Calculated properties

hexagonal GaN(101̄0) grown on cubic HfO₂(111) by r2SCAN+rVV10 with HSE06 band edges -> valence band step from HfO₂ to GaN 1.48 eV, conduction band step from HfO₂ to GaN -0.752 eV; vs lab value: the interface of GaN with HfO2: valence band offset 0.3 eV (in size), conduction band offset 1.5 eV (HfO2's edge is the higher, ALD film, XPS)
P63/mmc WSe2(0001) on P-3m1 La2O3(0001), fit 2 by r2SCAN+rVV10 with HSE06 band edges -> valence band step from La₂O₃ to WSe₂ 1.04 eV, conduction band step from La₂O₃ to WSe₂ -2.82 eV
Ga₂Y [No. 131] by r2SCAN -> magnetic moment 0.00 μB per atom
In₀.₅₆₂₅Ga₀.₄₃₇₅As₀.₈₇₅P₀.₁₂₅/InAs₀.₅P₀.₅ heterojunction, pseudomorphic on InP(001) by HSE06 with spin–orbit coupling -> conduction band step from In₀.₅₆₂₅Ga₀.₄₃₇₅As₀.₈₇₅P₀.₁₂₅ to InAs₀.₅P₀.₅ 0.0352 eV, valence band step from InAs₀.₅P₀.₅ to In₀.₅₆₂₅Ga₀.₄₃₇₅As₀.₈₇₅P₀.₁₂₅ 0.0918 eV, calculated band gap Eg of In₀.₅₆₂₅Ga₀.₄₃₇₅As₀.₈₇₅P₀.₁₂₅ 0.707 eV, calculated band gap Eg of InAs₀.₅P₀.₅ 0.834 eV
a-Al₂O₃ with an AlRh metal gate by r2SCAN (remark: a learned potential made the glass) -> workfunction of the detached gate metal 4.29 eV, W_sep (unrelaxed) 1.71 J/m^2
AlAs₀.₃₇₅Sb₀.₆₂₅/Si₀.₁₂₅Ge₀.₇₅Sn₀.₁₂₅ heterojunction, pseudomorphic on In₀.₄₂Ga₀.₅₈As(110) by HSE06 with spin–orbit coupling (remark: this method failed a lab check: barrier for electrons) -> conduction band step from AlAs₀.₃₇₅Sb₀.₆₂₅ to Si₀.₁₂₅Ge₀.₇₅Sn₀.₁₂₅ -0.265 eV
Hf(0001) on top of 4H SiC(0001)A, lattice match 2 by r2SCAN+rVV10 (remark: this method failed a lab check: work of separation) -> ideal work of separation 5.28 J/m^2
ZnS [Pbam] by r2SCAN -> formation enthalpy -0.95 eV/atom; vs lab value: ZnS (F-43m): formation enthalpy -206 kJ/mol (298 K, thermochemical tables)
CoReV₂ [No. 225], partner: MgO(001) by r2SCAN+rVV10 -> r2SCAN+rVV10 work of adhesion to MgO(001) 2.50 J/m^2, Wad/W_coh with MgO(001) (r²SCAN+rVV10) 0.35
Si₃Ge(210) [diamond structure (310)] grown on SrS(100) by r2SCAN+rVV10 with HSE06 band edges -> valence band step from SrS to Si₃Ge 1.66 eV, conduction band step from SrS to Si₃Ge -0.936 eV
CoFe₆MnPtRh (105) surface [No. 99] by r2SCAN -> surface energy 2.31 J/m^2
CaSe(100) on top of SrH₂(011) by r2SCAN+rVV10 -> ideal work of separation 0.650 J/m^2, minimum atom–atom distance between film and substrate 2.34 Å, interfacial dipole 0.449 eV
InP(111)B grown on La₂O₂S(0001) by r2SCAN+rVV10 with HSE06 band edges -> valence band step from La₂O₂S to InP 1.23 eV, conduction band step from La₂O₂S to InP -1.47 eV
L12 Al₃Lu by r2SCAN -> density ρ 5.91 g/cm3, decomposition energy ΔEd (compound minus competing phases) -42 meV/atom, E_coh 4.23 eV/atom, density of states at the Fermi level 0.28 per eV per atom
ordered Hf₀.₂₅Ti₀.₇₅FeSb [No. 121] by r2SCAN -> formation enthalpy -0.35 eV/atom
PbHg3CdZn4Sn3O16 [P1] by r2SCAN -> average volume per atom 13.2 A^3/atom